DFT results

According to DFT-LDA, a 2D sheet of Al4TeSe2S has a lowest zone-centre optic mode frequency (negative when imaginary) of 54.26 cm-1.
At the DFT (r2SCAN) level, TiSnS4 (I-4, tetragonal) (uniaxial strain ∥ [001]: -1.5%) shows a cell volume per atom of 27.1 A^3/atom.
According to DFT-LDA, YSb (P63/mmc, hexagonal) has a density of states within about 0.2 eV of the Fermi energy of 0.197 states/eV per atom and an average v_F of 4.926 10⁵ m/s.
According to DFT (r2SCAN), Cd3SeTe2 (Imm2, orthorhombic) (biaxial ε_∥ = +0.75%, (010) plane) has a maximum first-shell Se–neighbour separation r_max of 2.707 Å and a relative change in the (010) interplanar spacing of -0.696 %.
According to PET-OMat-S (machine-learned potential), Ti2RhAl (P4/mmm, tetragonal) (remark: without LO-TO splitting) has a highest phonon wavenumber at q = 0 (without LO–TO splitting) of 306 cm-1.
According to PET-OMAD-S (machine-learned potential), TaWC (P3m1, trigonal) has an E_form of -0.37 eV per atom.
At the AM05 level, Y2ZnP2Br2 (R3m, rhombohedral) shows a calculated direct gap E_g,dir of 0.219 eV.
At the GW (G0W0@PBE) level, rock-salt CdS (Fm-3m) shows a calculated E_g of 0.98 eV. As measured, CdS (wurtzite, P63mc) has a band gap of 2.42 eV (at Γ).
At the DFT-LDA level, alpha-GaPO4 (at 4 GPa) shows a volumetric change of -8.136 %.
According to CHGNet 0.3.0 (machine-learned potential), Rb2PtS2 (Immm, orthorhombic) (uniaxial strain ∥ [100]: -3.6%) has a strain energy of 5.880 meV per atom and a uniaxial stress σ (positive in tension) of -1.708 GPa.
At the RPBE level, Fe5Co6Pt (Pmmm, orthorhombic) shows a density of states within about 0.4 eV of the Fermi energy of 0.790 states/eV per atom, a spin polarization P close to the Fermi level of -46.42 % and a maximum atom-resolved spin moment of 2.664 μ_B.
At the SevenNet-l3i5 (machine-learned potential) level, C3Si (R3m, rhombohedral) shows a cell volume per atom of 8.0 A^3/atom.
According to rSCAN, VTaC2 (R-3m, rhombohedral) has a density of states within about 0.2 eV of the Fermi energy of 0.396 states/eV per atom and an average v_F of 5.028 10⁵ m/s.
At the DFT (r2SCAN) level, ordered GaP0.5As0.5 (P3m1, trigonal) shows a calculated E_g of 1.44 eV. Measurements on GaP0.5As0.5 (alloy, F-43m) find a band gap of 2.0 eV (300 K).
According to DFT (r2SCAN), Mo3C2 (P63/mmc, hexagonal) has a cell volume per atom of 12.2 A^3/atom.
According to MEAM (force field), TiAl (P-6m2) (+2% biaxial strain in the (0001) plane) has a strain energy of 6.775 meV per atom and an avg. in-plane stress (+ = tension) of 3.224 GPa.
At the DFT (PBE) level, corundum-type In2O3 (R-3c, rhombohedral) (biaxial ε_∥ = +2.4%, (0001) plane) shows a hole effective mass (harmonic mean over directions) of 2.622 m₀, a strain energy of 13.04 meV per atom and an avg. in-plane stress (+ = tension) of 6.640 GPa.
According to PET-OMat-S (machine-learned potential), PdAu4Cu3Sn4 (C2/m, monoclinic) (at 1.5 GPa) has a cell volume per atom of 18.6 A^3/atom.
According to DFT (PBEsol), AgAsO2 (C2) (+1.5% uniaxial strain along [001], other dimensions held) has a strain energy of 0.582 meV per atom and a uniaxial stress σ (positive in tension) of 1.046 GPa.
At the EAM (force field) level, CoAl3 (Pm-3m, cubic) shows a Voigt–Reuss–Hill shear modulus of 33.49 GPa, an isotropic Young's modulus in the Voigt–Reuss–Hill (VRH) scheme of 88.07 GPa, a stiffness matrix element C11 of 102.1 GPa, a stiffness matrix element C12 of 67.89 GPa, a stiffness matrix element C44 of 52.39 GPa and a polycrystalline Poisson's ratio ν (Hill average) of 0.315.
At the DFT (PBEsol) level, a 2D sheet of ZrSnS2Se2 (uniaxial Δa/a_0 = -2%, with a the shortest lattice vector) (remark: doubtful) shows a work function of 5.85 eV.
At the DFT (PBE) level, MgCd2Zn5S8 (P3m1, trigonal) shows an E_form of -0.84 eV per atom.
According to DFT (r2SCAN), B2NP (R3m) has an electron band mass of 0.40 m₀.
According to DFT (PBEsol), HfZr2NbO8 (P-4m2) (-2% biaxial strain in the (110) plane) has a relative change in the (110) interplanar spacing of 0.984 %.